Simulation summary

* orthorhombic Au<sub>2</sub>O<sub>7</sub>Se<sub>2</sub> (Pba2): HSE06+D3 computed bandgap 3.09 eV
* KLiZnO2 (C2/m): DFT-r2SCAN largest principal value of the r2SCAN BTE lattice thermal conductivity tensor at 300 K 6.26 W/(m·K)
* orthorhombic TiSc<sub>2</sub>O<sub>5</sub> (Cmc2<sub>1</sub>): DFT-HSE06 largest eigenvalue of the κ<sub>l</sub> tensor at 300 K (HSE06 + BTE) 9.91 W/(m·K)
* moganite (SiO2) (C2/c): DFT-r2SCAN (remark: without LO-TO splitting) highest optical phonon frequency at Γ 1197 1/cm [experimental value: SiO2 (rutile (stishovite), P42/mnm): highest zone-centre phonon 967 cm⁻¹ (Raman scattering)]
* (11-20) rhombohedral ordered Sb<sub>2</sub>Te<sub>1.5</sub>S<sub>1.5</sub> surface (R3m): r²SCAN+D4 surface energy γ 0.41 J/m2
* tetragonal In<sub>4</sub>ScLa<sub>3</sub> (P4/mmm): DFT-r2SCAN net magnetic moment μ 0.00 Bohr magnetons per atom
* rhombohedral BiSc<sub>2</sub>Se (R-3m): DFT-r2SCAN lowest principal value of ρ<sub>e</sub>-ph at 300 K from the r2SCAN functional 39.27 uOhm cm, resistivity anisotropy ρ<sub>max</sub>/ρ<sub>min</sub> (r2SCAN) 1.69, phonon-limited resistivity at 77 K from the Ziman formula (r2SCAN) 7.29 uOhm cm, temperature coefficient of the phonon-limited resistivity at 300 K in r2SCAN 0.359 % per K, τ<sub>Drude</sub> (300 K, r2SCAN) 8.1 fs, r2SCAN plasma frequency 3.64 eV
* (110) Heusler Pd<sub>2</sub>MgSb surface: DFT-r2SCAN work function Φ 4.29 eV